{"formula": "Au₂SbAsS₄", "sg": "P1", "case": "-3% biaxial strain in the (010) plane", "xc": "r2SCAN", "static ε_r": 21}
{"formula": "yttrium scandium tungsten oxide YSc₅WO₁₂", "sg": "P1", "case": "-1% biaxial strain in the (001) plane", "xc": "PBEsol", "remark": "without LO-TO splitting", "ω_max(Γ) [cm⁻¹]": 826}
{"formula": "RuCo₂GeSi₂", "sg": "P4mm", "xc": "r2SCAN", "unit cell dimension a [Å]": 2.865, "unit cell dimension c [Å]": 8.561, "density [g/cc]": 8.215, "average distance from each atom to its closest neighbor [Å]": 2.447}
{"formula": "rubidium lithium thorium oxide Rb₂Li₂ThO₄", "sg": "C2/m", "case": "+2.25% biaxial strain in the (010) plane, other dimensions held", "xc": "MACE-MPA-0 (machine-learned potential)", "strain energy per atom [meV per atom]": 5.918, "average in-plane normal stress (+ tensile, − compressive) [GPa]": 2.332}
{"formula": "intermetallic Ti₃Mo₃AgCu", "sg": "R3", "xc": "PBEsol", "bulk modulus [GPa]": 183}
{"formula": "Pt2Si", "sg": "I4/mmm", "experiment": "volume = 15.49 Å³/atom (diffraction)", "xc": "MS-B86bl", "mean atomic volume [A^3/atom]": 15}
{"formula": "Si₂CGe", "sg": "P3m1", "case": "+1.6% biaxial strain in the (0001) plane", "xc": "HSE06", "calculated bandgap energy [eV]": 0.0}
{"formula": "HgZn3Se2Te2", "sg": "Cm", "xc": "PBEsol", "lowest ω_opt(Γ) (< 0 if imaginary) [cm⁻¹]": 26.22}